DFT results

## AlLiSiO₄ in Pc, monoclinic
r²SCAN results
mass per unit volume: 2.60 g/cm3
decomposition energy (negative if stable): 31 meV/atom
cohesive energy Ec: 6.04 eV/atom
experiment: AlLiSiO4 (α-eucryptite): density 2.63 g/cm³ (natural mineral, specific gravity)

## CoMnThGe₂ in P4/nmm, tetragonal
r²SCAN results
net magnetic moment μ: 0.00 μB per atom

## Fe₃CaO₅ in Cmcm, orthorhombic
PBE results
atomic volume: 10.7 Å3/atom
experiment: volume 10.62 Å³/atom (diffraction)

## RhAuRb₂Br₆ in Fm-3m, cubic
r2SCAN+rVV10 results
atomic volume: 28.8 Å3/atom

## (C₃H₃N₃)₂(I₂) in P-1, triclinic
r2SCAN+D4 results
atomic volume: 14.5 Å3/atom

## Tl₂RbCsF₆ in R3, rhombohedral
r²SCAN results
net magnetic moment μ: 0.00 μB per atom

## MgSrLi₂P₂ in P2/m, monoclinic
r²SCAN results
E_f: -1.02 eV/atom

## fcc silver
PBE results
calculated band-gap energy: 0.00 eV
experiment: band gap 0 eV (a metal, no gap)

## Mg₄Li₂GeAs₂ in Imm2, orthorhombic
r²SCAN results
E_f: -0.69 eV/atom

## SrTiF6 in R-3
r²SCAN results
atomic volume: 18.4 Å3/atom

## alpha-sodium aluminate in R-3m, rhombohedral
r²SCAN results
mass per unit volume: 3.63 g/cm3
decomposition energy (negative if stable): 28 meV/atom
cohesive energy Ec: 5.37 eV/atom
experiment: density 3.61 g/cm³ (α-NaFeO2 type, high-pressure form, synthesised at 110 kbar and 900 C)

## wurtzite indium phosphide
r²SCAN results
net magnetic moment μ: 0.00 μB per atom

## CuLuSe₂ in P3m1, trigonal
PBE results
E_f: -1.16 eV/atom

## CaBaCl₄ in P2₁/c, monoclinic
r2SCAN+rVV10 results
atomic volume: 26.1 Å3/atom

## Sc₃Au₂F₁₅ in P-1, triclinic
r2SCAN+rVV10 results
mass per unit volume: 3.84 g/cm3
decomposition energy (negative if stable): 48 meV/atom
cohesive energy Ec: 4.66 eV/atom

## BeHBO₃ in P2₁, monoclinic
r²SCAN results
net magnetic moment μ: 0.00 μB per atom